Computed values

gallium aluminum arsenide (Ga$_{5}$AlAs$_{6}$) (R3), (0001)-plane biaxial strain: +1.2% / DFT (r2SCAN) / volume: 23.2 Å^3/atom
InNa3S2 (Pmmm) / MACE-MPA-0 (machine-learned potential) / volume: 29.2 Å^3/atom
Sr6SnGeO2 (Imm2) / DFT (PBEsol) / volume: 25.8 Å^3/atom
Ge4Si3C (Cm), -3.6% biaxial strain in the (001) plane / GFN1-xTB (tight binding) / volume: 19.6 Å^3/atom
lead ruthenium tantalum oxide (Pb$_{2}$RuTaO$_{6}$) (P4/mmm), uniaxially strained by +1% along [001] / MACE-MPA-0 (machine-learned potential) / volume: 13.5 Å^3/atom
silver indium bromide (AgInBr$_{2}$) (P$\bar{3}$m1), (0001)-plane biaxial strain: +3% / optB88-vdW / volume: 29.8 Å^3/atom
InGaMgO4 (R3m), +0.5% uniaxial strain along [0001] / DFT (PBEsol) / volume: 11.7 Å^3/atom
ordered In$_{0.5}$Al$_{0.5}$O (I4mm), at 8 gigapascals / PBE+D3(BJ) / volume: 14.2 Å^3/atom
SiWO$_{5}$ (I4mm), at 9 gigapascals / r²SCAN+SOC / volume: 13.9 Å^3/atom
CsSnIBr$_{2}$ perovskite (P4/mmm), uniaxially strained by -2% along [110] / PET-MAD-S 1.6 (machine-learned potential) / volume: 41.9 Å^3/atom
Ti$_{3}$V$_{3}$C$_{2}$N$_{4}$ (C2/m), (001)-plane biaxial strain: -1.2% / GFN1-xTB (tight binding) / volume: 8.5 Å^3/atom
CsCl-type CsBr / PBE+D3(BJ) / volume: 39.8 Å^3/atom
niobium nitride (Nb$_{5}$N$_{6}$) (P6$_{3}$/mcm) / DFT (PBEsol) / volume: 10.9 Å^3/atom; vs lab value: volume = 11.02 Å³/atom (diffraction)
B$_{6}$N$_{5}$P (R32), at 2 gigapascals / GFN1-xTB (tight binding) / volume: 9.5 Å^3/atom
lanthanum arsenide (LaAs) (F$\bar{4}$3m) / PBE+D3(BJ) / volume: 38.2 Å^3/atom; vs lab value: LaAs (Fm-3m): volume = 29.09 Å³/atom (diffraction)
ordered Cd$_{0.8}$Hg$_{0.2}$S (Imm2), (001)-plane biaxial strain: +1% / PET-MAD-S 1.6+D3(BJ) (machine-learned potential) / volume: 25.2 Å^3/atom
magnesium cadmium zinc oxide (Mg$_{3}$CdZn$_{2}$O$_{6}$) (Cm), (001)-plane biaxial strain: +2% / DFT (PBEsol) / volume: 12.8 Å^3/atom
bulk Janus 3R-MoSSe, (0001)-plane biaxial strain: -2% / optB88-vdW / volume: 19.3 Å^3/atom
Nb₂BiCsO₇ (P4/mmm) / DFT (PBEsol) / volume: 15.4 Å^3/atom
Ag$_{2}$AuSn intermetallic (Pmm2) / DFT (PBE) / volume: 19.5 Å^3/atom
bct Si (I4/mmm) / DFT (PBEsol) / volume: 21.2 Å^3/atom; vs lab value: Si (Fd-3m): volume = 20.02 Å³/atom (diffraction)
BaSrHf2O6 (P4/mmm), -1% uniaxial strain along [010] / PBE+D3(BJ)-ATM / volume: 14.3 Å^3/atom
scandium aluminum oxide (ScAlO$_{3}$) (Cm), uniaxially strained by -1.2% along [001] / SevenNet-l3i5 (machine-learned potential) / volume: 11.4 Å^3/atom; vs lab value: unstrained ScAlO3 (Pnma): volume = 9.30 Å³/atom (293 K, diffraction)
MgGeN$_{2}$ (P3m1), (0001)-plane biaxial strain: +2% / DFT (PBEsol) / volume: 12.3 Å^3/atom